NiGa2S4 (space group No. 12); PBEsol+U+SOC; net spin moment: 0.0 μB/atom
ZnSe, +2.25% strain applied along the [110] axis; LDA+U (remark: without LO-TO splitting); highest Γ-point phonon frequency: 219 cm^-1; vs experiment: unstrained ZnSe (zinc blende, F-43m): highest zone-centre phonon = 205 cm⁻¹ (powder, 300 K, Raman scattering)